Calculated properties

hexagonal YGaO3 (P63cm, hexagonal) by GW (G0W0 from r²SCAN) => calculated widest DOS gap near the Fermi level E_F 5.053 eV, calculated occupied-unoccupied gap 5.053 eV
tetragonal Pd2Ge (I4/mmm, tetragonal), Zn replacing Ge (ZnGe), substituted fraction x = 1/8 by r²SCAN+SOC (remark: doubtful: it includes the strain energy of another functional's geometry) => ΔE_sub 0.15 eV
tetragonal NbRhCo2 (P4/mmm, tetragonal), Fe replacing Rh (FeRh), substituted fraction x = 1/8 by LDA (remark: doubtful: the cells may differ in a second way, such as a distortion that only some of them made, so their differences needn't come from the stated change) => D(E) averaged from about 0.4 eV below to about 0.4 eV above E_F 1.070 states/eV per atom
rhombohedral LiSc2BiO6 (R3, rhombohedral), neutral Cu in an interstitial position (Cu(i)), 40-atom host supercell, chemical potentials taken from the elemental phases by PBEsol => formation enthalpy 0.40 eV
PtAu3, (110) film, about 8 Å thick ({100} on the underlying cubic axes), with Fe for the outermost Au by PBEsol => work function 4.58 eV
orthorhombic HgP2 (100) (Pna21, orthorhombic), 19.6-Å-thick slab by HSE06 => EA 3.24 eV
trigonal P (P-3m1, trigonal), sheet, 1-layer-thick film by HSE06+D3(BJ) => calculated E_gap 2.79 eV [lab value: P (black phosphorus, 5 layers, Cmce): optical gap 0.69 eV (few layers, 5 layers, 300 K, photoluminescence)]
cubic Ba6ZrO8 (Fm-3m, cubic) by B3PW91 => average volume per atom 20.8 Å³ per atom